First-principles data

Crystal	Symmetry	System	Theory	Cell volume per atom [A^3/atom]	experiment
magnesium scandium aluminum oxide Mg2ScAlO5	P6_3mc	-	PBE	11.3	-
intermetallic HfFeInAl4	P4/mmm	-	r2SCAN	16.9	-
intermetallic Na5Sn6	P1	-	r2SCAN	31.0	-
LaVO4	P3121	-	r2SCAN	17.7	LaVO4 (P21/c): volume = 13.91 Å³/atom (diffraction)
thallium hafnium fluoride Tl2HfF6	Fm-3m	-	r2SCAN+U	18.6	-
Si2ON2	Cmc2_1	-	r2SCAN+rVV10	11.8	volume = 11.76 Å³/atom (diffraction)
europium rhenium boride EuRe2B6	Cmmm	-	PBE	10.5	-
barium nickel oxide Ba3NiO5	I4/mcm	-	r2SCAN+U	17.0	-
lead zirconium fluoride PbZrF6	Ama2	-	PBE	25.9	-
CuHf2PS6	R3	-	r2SCAN+rVV10	20.7	-
beryllium aluminum carbide Be9AlC5	R-3m	-	r2SCAN	7.4	-
Na3VO4	I-42m	no spin	r2SCAN	13.7	-
zirconium bromide ZrBr2	P6_3/mmc	-	r2SCAN+rVV10	24.9	-
strontium rhodium oxide Sr2RhO4	Cmce	-	r2SCAN	13.7	-
titanium iron nickel silicide Ti2Fe2NiSi	Ama2	-	r2SCAN	12.8	-
sodium lithium zinc phosphide NaLi2Zn3P3	R3m	-	r2SCAN+rVV10	15.6	-